## BaCaCd2Sn2P4 [R3m]
r²SCANh results
mean atomic volume: 25.1 A^3/atom

## GeSb12O20 [I23]
hybrid DFT (HSE06) results
mean atomic volume: 15.0 A^3/atom

## TiAl4 [I4/m], ISPIN = 1
DFT (r2SCAN) results
mean atomic volume: 15.9 A^3/atom

## Sc6Fe16Ga7As [Fm-3m]
DFT (r2SCAN) results
mean atomic volume: 14.8 A^3/atom

## Mg2AgIn [P4/mmm]
DFT (r2SCAN) results
mean atomic volume: 20.3 A^3/atom

## Ge2Si [P42/ncm]
r²SCANh results
mean atomic volume: 22.4 A^3/atom

## Ca4Mn3O3(BO3)3(CO3) [P63]
r²SCAN+U results
mean atomic volume: 11.1 A^3/atom
measured: volume 11.01 Å³/atom (diffraction)

## Ba2NiO3 [Immm]
r²SCAN+U results
mean atomic volume: 17.3 A^3/atom

## Ti5Si3C [P63/mcm]
DFT (r2SCAN) results
mean atomic volume: 13.8 A^3/atom

## Ti6Si2C [P-62m]
DFT (r2SCAN) results
mean atomic volume: 14.1 A^3/atom

## CdAl2O4 [Pnma]
DFT (r2SCAN) results
mean atomic volume: 9.4 A^3/atom

## Au4SiSe4 [Pban]
r²SCAN+rVV10 results
mean atomic volume: 26.8 A^3/atom